compound, symmetry, case, theory, remark, result, expt.
InGa₅Te₃Se₃, #8, "biaxial ε_∥ = +0.5%, (001) plane", M06-SX, -, calculated smallest direct gap 1.800 eV, -
MnAlSn, #129, parallel spins, r²SCAN, -, net moment 1.01 μB/atom, -
IrCo₂Cu₂Al, #44, -, HSE06, doubtful, energy of formation -0.14 eV/atom, -
In₂Ga₃P₄As, #8, pressure: 2 GPa, r²SCAN, -, hole mass (harmonic mean over directions) 0.213 m_e, -
CaAu₂Se₂, #164, -, r²SCAN, -, density 8.028 g/cm³; mean distance to the nearest neighbour 2.673 Å; lattice constant a 4.415 Å; mean distance from the Au site to its 7 nearest neighbours 2.969 Å, -
Al₅Sb₄As, #166, -, LAK, -, density of states within about 0.2 eV of the Fermi level 0.417 states/eV per atom, -
SrO₂, #62, -, DD-r2SCANH, -, calculated smallest direct gap 6.749 eV, -
V₆CrGe, #148, -, vdW-DF3-opt1, -, calculated band gap 0.00 eV, -
Ca₂IrGaO₆, #12, -, BLYP, -, net moment 0.18 μB/atom, -
Ba₃Cu₆SiGe₂, #15, -, PBEsol, -, density of states within about 0.4 eV of the Fermi level 0.452 states/eV per atom; highest zone-centre vibration of the computed cell 340.8 cm⁻¹; energy relative to the C2/m order with 67% unlike pairs -0.026 meV/atom, -
MgNb2C, R3m, -, r²SCAN, -, elastic Debye temperature 466.4 K, -
SrZnGe2O6, R-3, -, PBEsol, doubtful, hole mass (harmonic mean over directions) 2.117 m_e, -
Nb2SSe3, P3m1, -, r2SCAN+D3(BJ), -, bulk modulus 49 GPa, -
tetragonal PtS, -, -, GFN1-xTB (tight binding), doubtful: it relaxed to a cell whose proportions differ from the given one's by over 8%, volume 18.6 Å³/atom, volume 18.36 Å³/atom (diffraction)
VCo₇, #187, -, PBEsol, doubtful, energy of formation -0.07 eV/atom, -
CaB2O3F2, P31m, on the lattice of SrB2O3F2, r²SCAN, -, calculated smallest direct gap 7.369 eV, -
PdNi₅Te₆Se₂, #160, pressure: 1.5 GPa, PET-OMat-S (machine-learned potential), -, volume 21.1 Å³/atom, -
TiMnTe₄, #12, "biaxial ε_∥ = -0.8%, (100) plane", r2SCAN+rVV10, -, longest distance from Mn to its first shell of neighbours 2.742 Å; strain normal to the (100) plane 1.106 %, -
Sc2Si4O11, P-1, -, LDA, -, mean electron mass 1.87 m_e, -
ZrPd₂O₆, #162, -, LDA, -, calculated smallest direct gap 1.211 eV, -
U₃Ru₂NiAl₃, #189, -, MACE-MPA-0 (machine-learned potential), -, energy of formation -0.36 eV/atom, -
TiMnIrPd, P42/mmc, -, PBEsol, -, transverse speed of sound in a polycrystal 2.819 km/s; elastic Debye temperature 389.0 K, -
Mo₃Se₄Te₂, #156, -, r2SCAN+D3(BJ), -, volume 22.7 Å³/atom, -
Ge₂H₆Zn, #14, -, PET-MAD-S 1.6 (machine-learned potential), doubtful: it includes the strain energy of another functional's geometry, energy of formation 0.20 eV/atom, -